DFT results

[DFT-LDA] Mg3N2 (P63/mmc): calculated smallest valence-to-conduction band gap at the same k-point = 1.456 eV [measured: Mg3N2 (Ia-3): band gap 2.8 eV]
[r2SCAN meta-GGA] Sr₃Sc₂O₅S (P4/mmm, No. 123), +1.5% (001) biaxial strain: calculated smallest valence-to-conduction band gap at the same k-point = 3.972 eV
[HISS+SOC] Rb₂InBiI₆ (R3̄, No. 148), biaxially strained by -3.6% in the (112̄0) plane, cell otherwise fixed (remark: doubtful: the cells may be in different spin or electronic states, so their differences needn't come from the stated change): calculated smallest valence-to-conduction band gap at the same k-point = 0.349 eV
[r2SCAN+D3(BJ)] SbS₂ (C2/m, No. 12), biaxially strained by +1% in the (001) plane, cell otherwise fixed: calculated smallest valence-to-conduction band gap at the same k-point = 1.012 eV
[HSE06 hybrid DFT] Cu₂SiSe₃ (Imm2, No. 44), pressure: 0.5 GPa (remark: doubtful): calculated smallest valence-to-conduction band gap at the same k-point = 0.670 eV
[DFT-LDA] TiRuAl₂ (F4̄3m, No. 216), pressure: 4 GPa: calculated smallest valence-to-conduction band gap at the same k-point = 0.474 eV
[rVV10] h-BN, uniaxial strain ∥ [11̄00]: -0.75%: calculated smallest valence-to-conduction band gap at the same k-point = 4.624 eV [measured: BN (hexagonal (h-BN), P63/mmc): smallest direct gap 6.4 eV (film, 300 K, photocurrent spectroscopy)]
[vdW-DF2] Li3Sb (Pm-3n): calculated smallest valence-to-conduction band gap at the same k-point = 0.662 eV [measured: Li3Sb (Fm-3m): smallest direct gap 3.1 eV (film, optical)]
[DD-r2SCANH] Sr₂Ca₂SbBiO (I4mm, No. 107): calculated smallest valence-to-conduction band gap at the same k-point = 1.877 eV
[HSE06 hybrid DFT] MgTl₂SeSTe₂ (P1, No. 1): calculated smallest valence-to-conduction band gap at the same k-point = 1.046 eV
[DD-r2SCANH] Cs3Bi2Br9 (P-3m1): calculated smallest valence-to-conduction band gap at the same k-point = 4.359 eV [measured: band gap 2.59 eV (undoped)]
[B3PW91] GaGe₃C₃N (Pm, No. 6): calculated smallest valence-to-conduction band gap at the same k-point = 3.933 eV
[DFT (PBEsol)] Li₂O (Fm3̄m, No. 225), +4.5% uniaxial deformation along [001], cell otherwise fixed: calculated smallest valence-to-conduction band gap at the same k-point = 4.975 eV
[DD-r2SCANH] CsRbSn2O3 (R-3m): calculated smallest valence-to-conduction band gap at the same k-point = 2.526 eV
[r2SCAN meta-GGA] zinc-blende ZnS (F4̄3m, No. 216), sheared by +4.5% between the [110] and [001] axes: calculated smallest valence-to-conduction band gap at the same k-point = 2.567 eV [measured: unstrained ZnS (zincblende, F-43m): band gap 3.66 eV (300 K, direct)]
[HSE06 hybrid DFT] K₂TeCl₄I₂ (I4/m, No. 87): calculated smallest valence-to-conduction band gap at the same k-point = 2.862 eV, hole effective mass (harmonic mean over directions) = 1.495 m₀